zinc blende gallium phosphide(110) surface [F4̄3m], t_film = 5.8 Å by r2SCAN => EA 5.0 eV [measured: electron affinity 3.45 eV (single crystal, (110) face, cleaved surface, approximate preliminary value, photoemission)]
4H-tin diselenide, sheet, 1 layer thick by PBE+D3(BJ) => EA 5.2 eV [measured: SnSe2 (P-3m1): electron affinity 5.18 eV (n-type)]
ZrHf₃S₈, sheet by r2SCAN => EA 5.1 eV
Sb₄Se₃Te₃ [C2/m], sheet, 1 layer thick by r2SCAN+D3(BJ) => EA 4.5 eV
Cd5HgS6 [Cm], (010) surface, 18.9 Å film by LDA => EA 4.8 eV
wurtzite cadmium sulfide(101̄0) surface [P6₃mc], t_film = 18.1 Å by PBE0@PBE => EA 4.1 eV [measured: CdS (P63mc): electron affinity 4.8 eV (single crystal, photoemission)]
NaCl-type lithium iodide(110) surface, t_film = 10.5 Å by RPBE => EA 2.0 eV [measured: LiI (Fm-3m): electron affinity 1.4 eV]
As₂Se₃ (arsenic triselenide), sheet by LAK => EA 3.6 eV
NbOI₂ (niobium oxide diiodide) [C2], sheet, 2 monolayers by optB86b-vdW => EA 4.5 eV
MgGeN₂ (magnesium germanium nitride) [R3̄m], (112̄0) surface plane, t_film = 8.9 Å by HSE06@PBE => EA 3.5 eV
MoWO₆ [Pmn2₁], sheet, 2 monolayers by LDA => EA 7.9 eV
AgInI4 [P2/m], sheet, 1 layer by HSE06 => EA 4.7 eV
Mg₃NP(100) surface [Pnma], t_film = 5.9 Å by PBE => EA 2.6 eV
InAlCTe [R3m], (11-20) surface, 5.8 Å film by LDA => EA 4.4 eV
Al₂PAs(112̄0) surface [R3m], t_film = 7.9 Å by PBE => EA 4.3 eV
Ge₂SSe, sheet by PBE => EA 3.3 eV
cubic magnesium silicide(110) surface, t_film = 4.5 Å by PBE => EA 3.2 eV
1T-hafnium diselenide [P3̄m1], sheet, 4 monolayers by r2SCAN+rVV10 => EA 5.1 eV
zinc blende ZnS(110) surface, t_film = 5.7 Å by PBE0@PBE => EA 3.1 eV [measured: electron affinity 3.8 eV ((110) face, photoemission ionisation energy minus band gap)]
alpha-gallium oxide(101̄1) surface [R3̄c], t_film = 8.3 Å by PBE => EA 5.3 eV [measured: Ga2O3 (C2/m): electron affinity 4 eV]
wurtzite boron nitride(112̄0) surface, t_film = 8.9 Å by PBE => EA 2.8 eV [measured: BN (cubic, F-43m): electron affinity -0.3 eV]
LaSO(110) surface [Cmce], t_film = 5.4 Å by PBEsol => EA 1.9 eV
2H-aluminum nitride(112̄0) surface, t_film = 7.8 Å by HSE03 => EA 2.7 eV [measured: AlN (P63mc): electron affinity 1.9 eV]
Zn₂MgO₃(112̄0) surface [P3m1], t_film = 6.5 Å by PBEsol => EA 3.9 eV
indium antimonide-I(110) surface, t_film = 14.1 Å by PBE => EA 4.1 eV [measured: electron affinity 4.59 eV (single crystal, (110) face, photoelectric threshold minus gap)]
MgSnN₂ (magnesium tin nitride) [R3m], (112̄0) surface plane, t_film = 6.7 Å by LDA => EA 4.9 eV
Pb2SSe [P4/nmm], (100) surface, 4.2 Å film by r2SCAN => EA 3.1 eV
monoclinic hafnium oxide(001) surface [P2₁/c], t_film = 13.1 Å by LDA => EA 3.8 eV [measured: HfO2 (phase not stated): electron affinity 2.5 eV]
B1 lead sulfide(001) surface, t_film = 12.0 Å by AM05 => EA 3.1 eV [measured: PbS (Fm-3m): electron affinity 4.6 eV (300 K)]
Al₄PAs₃(010) surface [Cm], t_film = 4.0 Å by PBE => EA 3.7 eV
α-sodium aluminate(112̄0) surface, t_film = 5.7 Å by PBEsol => EA 2.0 eV
SnSiGe2 [R3m], (11-20) surface, 6.3 Å film, hydrogen-capped by rev-vdW-DF2 => EA 3.8 eV